Calculated properties

With r2SCAN meta-GGA, we obtain for SrBa₂SO₆ (No. 225) a computed band gap of 4.27 eV. With r2SCAN meta-GGA, we obtain for CsB3S5 (P1) a lowest optical phonon at the zone centre (negative if imaginary) of 53.79 cm⁻¹, a mean electronic relative permittivity of 3.805 and a long-wavelength refractive index (mean over directions) of 1.951. With DFT (PBEsol), we obtain for Hg₄MgS₃Te₂ (No. 119) (remark: without LO-TO splitting) a top optical phonon of 287 cm⁻¹. With PBEsol+SOC, we obtain for VSnHf₂O₈ (No. 35) a largest spin moment on one atom of 0.961 μB and a largest orbital moment on one atom, in size of 0.032 μB. Calculations on ZnHg₂Cd₂Se₅ (No. 160) with HSE06 hybrid DFT yield a computed smallest direct gap of 0.598 eV. With HSE06 hybrid DFT, we obtain for PbSn₅S₂Se₂Te₂ (No. 38) a volume of 28.9 Å³ per atom. With optPBE-vdW, we obtain for ZrSe₃ (No. 11) (+2% uniaxial strain along [010]) an energy relative to the unstrained cell of 3.290 meV/atom and a uniaxial stress, positive in tension of 2.091 GPa. With r2SCAN meta-GGA, we obtain for Ti3MoC2N2 (Cmmm) an energy of formation of -1.23 eV per atom. With DFT-LDA, we obtain for LuCuSn (P63mc) a volume of 19.3 Å³ per atom. With DFT-LDA, we obtain for 2H-GaSb a volume of 27.6 Å³ per atom. With DFT (PBEsol), we obtain for Ba₂Zn₂SiPb (No. 187) (remark: without LO-TO splitting) a top optical phonon of 218 cm⁻¹. Calculations on ZnHg3Te4 (Amm2) with DFT-LDA yield a lowest optical phonon at the zone centre (negative if imaginary) of 17.02 cm⁻¹. With PET-MAD-S 1.6 (machine-learned potential), we obtain for Hf3Ti3MoW2Cu3 (Imm2) a bulk modulus of 145 GPa. Calculations on Al₅Ti (No. 167) with PBEsol+DMFT yield a computed band gap of 0.00 eV. With DFT-LDA, we obtain for AlCu₂Ir (No. 10) a density of states within about 0.2 eV of the Fermi level of 0.359 states/eV per atom and a mean Fermi velocity of 6.150 10⁵ m/s. Calculations on Ta₂ZrB (No. 12) with HSE12s yield a computed band gap of 0.00 eV. With HLE16, we obtain for Al₂In₅As₇ (No. 160) a hole mass (harmonic mean over directions) of 0.112 m_e. Calculations on Ni₄TiSc (No. 216) with optB88-vdW yield a volume of 13.0 Å³ per atom. In experiments on unstrained AlNi3 (cubic Cu3Au type (L1_2), Pm-3m), the ordered moment is 0.075 μB (for Ni, magnetisation). With r2SCAN meta-GGA, we obtain for γ′-AlNi₃ (+2% uniaxial strain along [001], other dimensions held) a density of states within about 0.2 eV of the Fermi level of 0.567 states/eV per atom, a mean Fermi velocity of 3.097 10⁵ m/s, a spin polarisation near the Fermi level of -62.48 %, a largest spin moment on one atom of 0.355 μB, an energy relative to the unstrained cell of 3.682 meV/atom and a uniaxial stress, positive in tension of 5.266 GPa. With DFT (PBEsol), we obtain for ZnCu₃Y₂ (No. 166) (remark: without LO-TO splitting) a top optical phonon of 208 cm⁻¹. With HSEsol, we obtain for Zn₂MgLa (No. 38) a density of states within about 0.2 eV of the Fermi level of 0.348 states/eV per atom and a mean Fermi velocity of 4.362 10⁵ m/s. With TASK, we obtain for TiHf₂S₅Se (No. 8) (+3% uniaxial strain along [100]) a computed smallest direct gap of 1.018 eV. With r2SCAN+rVV10, we obtain for NiCs₂F₅ (No. 123) (-2.4% uniaxial strain along [001]) a volume of 20.1 Å³ per atom. With HSE06 hybrid DFT, we obtain for RbAgSe (P4/nmm) a lattice constant a of 4.656 Å, a lattice constant c of 7.929 Å, a density of 5.261 g/cm³, a mean distance to the nearest neighbour of 3.034 Å and a mean distance from Rb to its 9 nearest neighbours of 3.526 Å.